HfMnO<sub>6</sub>Sr<sub>2</sub> in No. 123, +2.4% biaxial strain in the (001) plane, other dimensions held / DFT-PBEsol (remark: not the ground state) / largest local magnetic moment (spin contribution) 2.767 μ_B / E<sub>strain</sub> 17.02 meV/atom / mean biaxial stress (tension positive) 8.774 GPa
h-boron nitride, +1% biaxial strain in the (0001) plane / GW (G0W0 from PBE) / theoretical lowest direct bandgap 4.835 eV [experiment: BN (hexagonal (h-BN), P63/mmc): smallest direct gap 6.4 eV (film, 300 K, photocurrent spectroscopy)]
rutile germanium dioxide, -3% uniaxial strain along [001] / DFT-PBE / E<sub>strain</sub> 11.63 meV/atom / σ<sub>uniaxial</sub> (tensile > 0) -13.15 GPa
CdMgO<sub>8</sub>W<sub>2</sub> in No. 3 / DFT-PBE (remark: doubtful) / hole effective mass m<sub>h</sub>* harmonically averaged over directions 2.381 m_e
ordered PbS<sub>0.2</sub>Te<sub>0.8</sub> in No. 139, at 1.5 GPa / PET-OMat-S (machine-learned potential) / volume 33 Å^3/atom
IrOTe in No. 156 / DFT-PBE / mean density of states in a window of roughly ±0.2 eV centred on E<sub>F</sub> 1.171 states/eV per atom / mean Fermi velocity ⟨v<sub>F</sub>⟩ 2.050 10⁵ m/s / VRH shear modulus G 9.46 GPa / VRH Young's modulus 26.96 GPa / C<sub>11</sub> 108.5 GPa / C<sub>12</sub> 97.00 GPa
AlGa<sub>2</sub>InO<sub>6</sub> in No. 8, +1% biaxial strain in the (100) plane / SevenNet-l3i5 (machine-learned potential) / volume 12 Å^3/atom
C<sub>3</sub>Ge<sub>2</sub>Si<sub>5</sub> in No. 119 / DFT (LDA) / mean density of states in a window of roughly ±0.2 eV centred on E<sub>F</sub> 0.182 states/eV per atom